DFT results

At the GGA-PBEsol level, CuAu3(110) (space group P4/mmm, no. 123) (4.1-Å-thick slab) shows a workfunction of 5.33 eV.
According to GGA-PBE, a neutral vacant germanium site in SiGe (space group Pmma, no. 51) (32-atom supercell, Si-rich conditions) has an energy of formation of 3.04 eV.
According to GGA-PBEsol, delafossite AlAgO2 (space group R-3m, no. 166) has a V/N of 11.0 A^3/atom. Measurements on AlAgO2 (P63/mmc) find a volume of 11.09 Å³/atom (diffraction).
According to LDA, a substitutional carbon impurity at the nitrogen site (next to 3 Al) in V3Al3N8 (space group R3, no. 146) (dopant: C, 6.25%) (remark: doubtful: the moment doesn't fit the electron count, so bands are partly filled on this k-mesh) has a net spin magnetisation per cell of 0.852 μB and a largest local spin magnetic moment μ_spin of 0.207 μB.
At the GGA-PBEsol level, Zn2CdMgSeS3 (space group Cm, no. 8) shows an effective mass of electrons of 0.16 m_0.
At the GGA-PBEsol level, a thin (0001)-oriented layer of Al2O3 (roughly 9 Å in thickness, outermost Al sites occupied by Sc) shows a theoretical energy gap of 1.97 eV.
At the r²SCAN level, CdCO3 (space group Pnma, no. 62) shows an effective mass of electrons of 0.59 m_0.
According to GGA-PBEsol, a neutral lead-on-barium antisite in Nb4PbCaBa2O12 (space group Fmmm, no. 69) (supercell size: 40 atoms, reference: pure elements) has an energy of formation of 4.46 eV.
At the HSE06@PBE level, YNaS2 (space group R-3m, no. 166) shows a theoretical maximum bandgap in the neighbourhood of the Fermi energy of 3.365 eV and a theoretical E_LUMO − E_HOMO of 3.365 eV. As measured, YNaS2 (R-3m) has a band gap of 4.01 eV (doped, band edge in photoluminescence excitation).
According to PET-OMat-S (machine-learned potential), the (110) surface of MnIrB4 (space group Pmm2) (7.3 Å film) has a specific surface energy of 1.77 J/m^2.
According to GGA-PBEsol, AlGaNP (space group Cm, no. 8) has a V/N of 15.0 A^3/atom.
According to LDA, the (111) surface of antifluorite Mg2Sn (space group Fm-3m) (3.9 Å film) has a theoretical lowest direct band-gap energy E_dir of 0.620 eV. When bulk Mg2Sn (Fm-3m) is measured, the smallest direct gap is 1.2 eV.
According to MACE-MPA-0+D3(BJ) (machine-learned potential), the neutral gallium self-interstitial in Ga3InTeSe3 (space group P3m1, no. 156) (32-atom supercell, -2.4% in-plane biaxial strain, (0001)-oriented in the ordered crystal's frame, pure-element reservoirs) has an energy of formation of 0.60 eV.
At the TPSS level, a substitutional antimony impurity at the tungsten site in MoWN2 (space group Pmm2, no. 25) (dopant: Sb, 25%) shows a density of states N(E) averaged over approximately E_F ± 0.4 eV of 0.457 states/eV per atom.
According to GGA-PBE, AlSc3Y2N6 (space group Pmmm, no. 47) (remark: doubtful: the cell and its end members may not have kept one structure) has an YSc2N3–YAl2N3 mixing energy (Pmmm endmembers as reference) of 39.36 meV atom⁻¹.
According to GGA-PBE, Ni2GeSi(110) (space group Pmm2, no. 25) (9.1-Å-thick slab) has a workfunction of 4.66 eV.
According to GGA-PBEsol, RuB2(100) (space group Pmmn, no. 59) (4.3-Å-thick slab) (remark: doubtful) has a workfunction of 5.01 eV.
At the HSE06@PBE level, a substitutional nitrogen impurity at the sulfur site (6-fold site) in Rb2GeS3 (space group C2/m, no. 12) (dopant: N, 16.7%) (remark: doubtful) shows a theoretical maximum bandgap in the neighbourhood of the Fermi energy of 2.029 eV.
According to GGA-PBE, B2 CoAl (space group Pm-3m, no. 221) has a V/N of 11.7 A^3/atom.
According to r²SCAN, InMo3Te3(0001) (space group P63/m, no. 176) (6.9-Å-thick slab) has a specific surface energy of 0.81 J/m^2.
At the LDA level, Pb substituting for Mo in WMoGeSi3 (space group P4mm) (1 in 4) shows a substitution energy of 7.33 eV.
According to HSE06+D3(BJ), AlGa2InSb4(11-20) (space group P3m1, no. 156) (8.8-Å-thick slab) has a conduction band minimum below the vacuum level of 3.70 eV.
At the GGA-PBE level, a neutral vacant niobium site in AlB2-type NbB2 (space group P6/mmm, no. 191) (simulation box of 24 atoms) shows a density of states N(E) averaged over approximately E_F ± 0.4 eV of 0.242 states/eV per atom.
At the r²SCAN level, a 2D sheet of Nb2PdS6 (space group C2/m, no. 12) (number of layers: 2) shows a workfunction of 5.67 eV.